DFT results

According to PET-OMat-S (machine-learned potential), C₃Si₂ (space group R3m) has a heat of formation of 0.4 eV/atom. At the LDA level, AuBiSe₂ (space group P3m1) (at the lattice parameters of AuBiS₂) shows a calculated energy gap of 0.0 eV. At the PBE+D3(BJ) level, SnMgO2 (space group P4mm) (at 4 GPa) shows a lattice parameter a of 3.814 Å, a c lattice constant of 4.133 Å, a crystal density of 4.835 g/cm3, a mean nearest-neighbour (NN) spacing of 2.041 Å and a mean distance between the magnesium site and the 4 closest atoms of 1.992 Å. At the r2SCAN level, B₆N₅P (space group Cm) ((010) in-plane biaxial strain of -2%) shows a calculated minimum direct band gap of 2.519 eV. According to PBEsol, La₂ScFeO₆ (space group P4/mmm) (at the lattice parameters of La₂ScAlO₆) has a density of states N(E) averaged over approximately E_F ± 0.2 eV of 0.397 states/eV per atom. According to MACE-MPA-0 (machine-learned potential), Cs₄BiSbCl₁₂ (space group P3̄m1) has a heat of formation of -1.5 eV/atom. At the WC level, AlSn2N (space group P63/mmc) shows a heat of formation of 0.2 eV/atom. According to LDA, a free-standing 2D crystal of SiV₂MoO₁₀ (uniaxial strain of +3% in the sheet plane, transverse to the shortest primitive vector, no Poisson relaxation) has a valence band maximum below the vacuum level of 8.5 eV. According to PBEsol, CrFeB8 (space group P2/m) (+2.4% biaxial strain in the (001) plane, other dimensions held) (remark: doubtful: the average over energy may be far from the value at the Fermi level itself, and can even change the other way) has a density of states N(E) averaged over approximately E_F ± 0.2 eV of 0.196 states/eV per atom. At the EAM (force field) level, Mg2Pb (space group Fm-3m) (-1.5% uniaxial strain along [001]) shows a total energy per atom referenced to zero strain of -0.090 meV atom⁻¹ and a σ (uniaxial, tension positive) of 0.058 GPa. At the rVV10 level, NbSnMo₂S₈ (space group P6̄m2) shows an average volume per atom of 20 Å3/atom. At the MACE-MPA-0 (machine-learned potential) level, Mn2O3 (space group Ia-3) shows an average volume per atom of 11 Å3/atom. As measured, it has a volume of 10.44 Å³/atom (diffraction). At the PBE+D3(BJ) level, Sb (space group Im3̄m) shows a crystal density of 7.859 g/cm3, a mean nearest-neighbour (NN) spacing of 3.221 Å, a lattice parameter a of 3.719 Å and a d_min(Sb–any atom) of 3.221 Å. As measured, Sb (metallic, hexagonal, R-3m) has a density of 6.684 g/cm³. At the r2SCAN level, a free-standing 2D crystal of TaWS₂Se₂ (remark: doubtful) shows an E_vac − E_F of 5.8 eV. At the rSCAN level, CuGaAsBr (space group I212121) shows a hole conductivity effective mass (directional harmonic mean) of 0.558 mₑ. According to LDA, cubic perovskite PbTiO₃ has a calculated minimum direct band gap of 1.548 eV.